At the GGA-PBEsol level, cubic tantalum monocarbide (remark: without LO-TO splitting) shows a highest phonon wavenumber at q = 0 (without LO–TO splitting) of 563 cm-1.
At the WC level, tetragonal ordered Sc0.5Al0.5N (P4/mmm, no. 123) (-1.6% isotropic strain within the (110) plane) shows a computed minimum direct band gap of 0.535 eV.
At the PET-MAD-S 1.6 (machine-learned potential) level, CdZn3Te4 (P3m1) shows an incompressibility of 44 GPa.
According to PBE+D3(BJ), Ga2S3 (P-3m1) has an atomic volume of 18.9 A^3/atom. Experiment gives Ga2S3 (Cc) a volume of 21.34 Å³/atom (294 K, diffraction).
According to GGA-PBEsol, matlockite (PbFCl) (-2% isotropic strain within the (100) plane) has an atomic volume of 19.5 A^3/atom. As measured, unstrained PbFCl (P4/nmm) has a volume of 20.32 Å³/atom (diffraction).
According to MACE-MPA-0 (machine-learned potential), calcite-type FeBO3 (R-3c) (+1.6% uniaxial strain along [0001], other dimensions held) (remark: not the ground state) has a strain energy of 1.507 meV per atom and a uniaxial stress (tension positive) of 3.182 GPa.
At the GGA-PBE level, GeSiN2O (Cc) (+1.5% biaxial strain in the (001) plane) shows a conduction-band effective mass of 0.41 mₑ.
At the GGA-PBE level, Zr10Al3As3 (P-62m) shows an atomic volume of 20.2 A^3/atom.
According to GGA-PBEsol, rhombohedral ordered Ga0.5Al0.5Sb (R3m, no. 160) (sheared by +2.25% between the [1-100] and [11-20] axes) has a frequency of the lowest Γ-point optical mode (negative values denote imaginary frequencies) of 43.31 cm-1.
At the GGA-PBE level, TiCr2Ge6 (C222) (-3% biaxial strain in the (001) plane) (remark: doubtful) shows an electronic DOS in a window of about ±0.2 eV centered on the Fermi energy of 0.326 states/eV per atom and a spin polarization near the Fermi level of -33.95 %.
According to GGA-PBEsol, cubic Sc2Sn2O7 (Fd-3m, no. 227) has an orientationally averaged effective hole mass (harmonic average) of 1.014 mₑ.
At the GW (G₀W₀@PBE) level, trigonal Ga3PAs2 (P3m1, no. 156) shows a computed energy gap of 0.95 eV.